Nd-Hf-Ir compound NdHfIr [P4/nmm, tetragonal]; r2SCAN meta-GGA; B$_{0}$ 107 GPa
Bi3Al5O12 [Ia-3d], Cr on Bi's site; the study of a defect (r²SCAN, against HSE06's band edges); defect formation energy (DFE) with E$_{F}$ at the center of the band gap, under defect-favoring growth conditions 1.64 eV; ΔH$_{f}$ of the defect at E$_{F}$ = E$_{VBM}$ + E$_{g}$/2 on its energetically preferred site, in its most favorable growth limit 1.64 eV
KCu3O4 [Cmmm]; r2SCAN meta-GGA; maximum local moment m$_{max}$ 0.31 μ_B; saturation magnetic polarisation J$_{s}$ 0.00 T; unsigned degree of spin polarisation at E$_{F}$ 0.00 %
FeCrTeO6 [P-421m]; r²SCAN+U; maximum local moment m$_{max}$ 4.01 μ_B; saturation magnetic polarisation J$_{s}$ 0.00 T; energy of the lowest non-ferromagnetic order relative to the ferromagnetic state -52 meV per magnetic atom
Ga4GeC4 [P63mc]; r2SCAN meta-GGA; mean atomic volume 12 Å³ per atom
FFeO$_{3}$Se [P2$_{1}$/c, monoclinic]; r²SCAN+U; B$_{0}$ 71 GPa
La-Pd-In compound LaPdIn$_{4}$ [Cmcm, orthorhombic], (112) surface; RPBE; surface energy per unit area 0.6 J m⁻²
barium aluminum phosphide Ba$_{3}$Al$_{2}$P$_{4}$ [Pnma, orthorhombic]; r²SCAN+rVV10; B$_{0}$ 47 GPa
Ge2As2Se5 [P-3m1]; r²SCAN+rVV10; mean atomic volume 23 Å³ per atom
La-Sn compound LaSn$_{2}$ [Cmmm, orthorhombic], (010) surface; r2SCAN meta-GGA; surface energy per unit area 0.7 J m⁻²
iron aluminum germanide Fe$_{3}$Al$_{2}$Ge [P$\bar{3}$m1, trigonal]; r2SCAN meta-GGA; ⟨γ⟩_Wulff 1.46 J m⁻²; relative area of the most exposed facet family in the Wulff construction 50 %; flatness of the equilibrium crystal shape 1; elongation of the equilibrium morphology 1.152; Wadell sphericity of the Wulff polyhedron 0.95; E$_{f}$ of a 5 nm nanoparticle 0.077 eV/atom
AlC$_{2}$SiV$_{4}$ [P$\bar{6}$m2, hexagonal]; r2SCAN meta-GGA; heat of formation -0.6 eV/atom
monoclinic lanthanum phosphate; r²SCAN+rVV10; shear modulus μ 56 GPa; tensile modulus 145 GPa; vs experiment: shear modulus 52 GPa (monazite), Young's modulus 140 GPa (monazite)
Al$_{2}$GeTe [I$\bar{4}$2d, tetragonal]; r²SCAN+rVV10; elongation of the equilibrium morphology 1.07; flatness of the equilibrium crystal shape 1; relative area of the most exposed facet family in the Wulff construction 41 %; ⟨γ⟩_Wulff 0.839 J m⁻²; E$_{f}$ of a 5 nm nanoparticle -0.074 eV/atom; Wadell sphericity of the Wulff polyhedron 0.95
triclinic La$_{2}$O$_{9}$W$_{2}$; HSE06 hybrid DFT; mean atomic volume 14 Å³ per atom; vs experiment: volume 13.37 Å³/atom (293 K, diffraction)
hafnium germanide Hf$_{2}$Ge [I4/mcm, tetragonal], (312) surface; r²SCAN+rVV10; surface energy per unit area 2.4 J m⁻²
indium molybdenum sulfide In$_{3}$Mo$_{15}$S$_{19}$ [P2$_{1}$/m, monoclinic], (010) surface; r2SCAN meta-GGA; surface energy per unit area 0.7 J m⁻²
(001)-oriented CO$_{5}$Ti$_{4}$ surface [C2/m, monoclinic]; the study of adsorption in HSE06 (starting from r²SCAN's structures); HSE06 adsorption energy of H -0.47 eV
(111)-oriented half-Heusler NbRhSn surface; r²SCAN+rVV10 (remark: may be polar); surface energy per unit area 2.2 J m⁻²
lutetium nickel boride LuNi$_{4}$B [P6/mmm, hexagonal]; r²SCAN+rVV10; heat of formation -0.5 eV/atom
Li2CdGeS4 [Pmn21], (120) surface; r2SCAN meta-GGA; surface energy per unit area 0.3 J m⁻²
tin iridium tungsten oxide Sn$_{8}$IrW$_{7}$O$_{32}$ [P1, triclinic]; r2SCAN meta-GGA; mean atomic volume 13 Å³ per atom
(101)-oriented Ag$_{2}$GeHgTe$_{4}$ surface [I$\bar{4}$, tetragonal]; the study of adsorption in HSE06+D4 (starting from r²SCAN's structures) (remark: at this coverage); HSE06+D4 adsorption energy of hydrogen 0.77 eV
GdNbO4 [C2/c]; a search for hops corrected in HSE06 (with a learned potential, which alone relaxed some or all structures); hydrogen interstitial migration energy along the most favorable pathway (HSE06) 0.411 eV
Hf-Ir-Al compound Hf$_{5}$IrAl$_{2}$ [I4/mcm, tetragonal]; r2SCAN meta-GGA; density 11.84 g/cm³; energy relative to competing phases 109 meV/atom; atomisation energy per atom 6.22 eV/atom; DOS at the Fermi level 0.79 per eV per atom
barium lutetium oxide Ba$_{3}$Lu$_{4}$O$_{9}$ [R32, rhombohedral], (01$\bar{1}$2) surface; the study of adsorption in HSE06+D4 (starting from r²SCAN's structures); HSE06+D4 adsorption energy of fluorine -0.091 eV
tantalum niobium carbide TaNbC$_{2}$ [R$\bar{3}$m, rhombohedral]; GGA-PBEsol; B$_{0}$ 333 GPa
A15 Cr$_{3}$Ge, elements: metals; GGA-PBEsol; formation energy E$_{f}$ of the most favorable swap defect between two different elements 2.53 eV
(110)-oriented In$_{2}$S$_{2}$Se surface [I4$_{1}$md, tetragonal]; r²SCAN+rVV10; surface energy per unit area 0.5 J m⁻²
Mg-Hg compound Mg$_{2}$Hg [Pnma, orthorhombic]; r2SCAN meta-GGA; heat of formation -0.2 eV/atom; vs experiment: Mg2Hg (phase not stated): formation enthalpy -79.9 kJ/mol (298 K, Knudsen effusion mass spectrometry)
strontium calcium nitride Sr$_{2}$Ca$_{2}$N$_{3}$ [C2/m, monoclinic]; r2SCAN meta-GGA; magnetic moment 0.0 μ_B/atom
CrV2O5 [Cc]; r²SCAN+U; heat of formation -2.5 eV/atom